Simulation summary

FeZnTi2O6 (R3) was studied in PET-OMat-S (machine-learned potential), where its cell volume per atom equals 10.8 Å^3/atom. K5CoSeO2 (P4/mmm) was studied in MS-PBEl, where its cell volume per atom equals 29.0 Å^3/atom. Be2Zn3S5 (R3m) (at 5 GPa) was studied in SevenNet-0 (machine-learned potential), where its cell volume per atom equals 16.9 Å^3/atom. Li2MgSiTe4 (I-4) was studied in HSE12, where its cell volume per atom equals 30.5 Å^3/atom. Within HSE06+D3, C7H6ClNO2 (P-1) (at 4.5 GPa) is found to have a cell volume per atom of 8.7 Å^3/atom. When C7H6ClNO2 (P-1) at ambient pressure is measured, the volume is 10.99 Å³/atom (293 K, diffraction). Within PBEsol, NaH (P63/mmc) is found to have a cell volume per atom of 16.2 Å^3/atom. When NaH (Fm-3m) is measured, the volume is 14.53 Å³/atom (diffraction). Ga2TaNbO8 (Cmmm) (at 6 GPa) was studied in vdW-DF-C09, where its cell volume per atom equals 10.7 Å^3/atom. TiGe (Cmmm) was studied in PBEsol, where its cell volume per atom equals 15.6 Å^3/atom. Within r2SCAN, cobalt monoboride (Pnma) is found to have a cell volume per atom of 7.6 Å^3/atom. When it is measured, the volume is 7.86 Å³/atom (diffraction). Within GFN1-xTB (tight binding), In5GaP6 (P3m1) (+2% biaxial strain in the (0001) plane) is found to have a cell volume per atom of 26.5 Å^3/atom. Fe6Ga2N (P4/mmm) (+1.6% biaxial strain in the (001) plane) was studied in SevenNet-l3i5 (machine-learned potential), where its cell volume per atom equals 11.3 Å^3/atom. Within PET-OMat-S (machine-learned potential), FeIr3 (Pm-3m) is found to have a cell volume per atom of 13.9 Å^3/atom. Zr2BN (Cmcm) was studied in r2SCAN, where its cell volume per atom equals 12.9 Å^3/atom. Within r2SCAN, Sc5GaN6 (P4/mmm) is found to have a cell volume per atom of 11.2 Å^3/atom. Within PBEsol, 51R-carborundum is found to have a cell volume per atom of 10.4 Å^3/atom. When SiC (R3m) is measured, the volume is 10.34 Å³/atom (51-layer polytype, diffraction). Within PBEsol, YbScRh2Te2 (P-4m2) is found to have a cell volume per atom of 21.0 Å^3/atom. Within rMS-RPBEl, FeB-type titanium monosilicide is found to have a cell volume per atom of 14.9 Å^3/atom. Ni3Sn2Bi (Cmcm) was studied in PBEsol, where its cell volume per atom equals 17.4 Å^3/atom. Within PBEsol, AuP3O8 (C2/m) is found to have a cell volume per atom of 13.0 Å^3/atom. Within PBEsol, Ti3Ru2Pt (P4/mmm) is found to have a cell volume per atom of 14.5 Å^3/atom. Within r2SCAN, molybdenum(III) sulfide (P21/m) (+0.5% uniaxial strain along [010]) is found to have a cell volume per atom of 16.7 Å^3/atom. Measurements on unstrained Mo2S3 (P21/m) find a volume of 16.48 Å³/atom (diffraction). PdNiSn (P-62m) was studied in HSE06, where its cell volume per atom equals 15.5 Å^3/atom. Within r2SCAN, Ti5CrMn6 (Immm) (at 10 GPa) is found to have a cell volume per atom of 12.1 Å^3/atom. Within MACE-MPA-0 (machine-learned potential), ScWFe (Imma) is found to have a cell volume per atom of 16.4 Å^3/atom.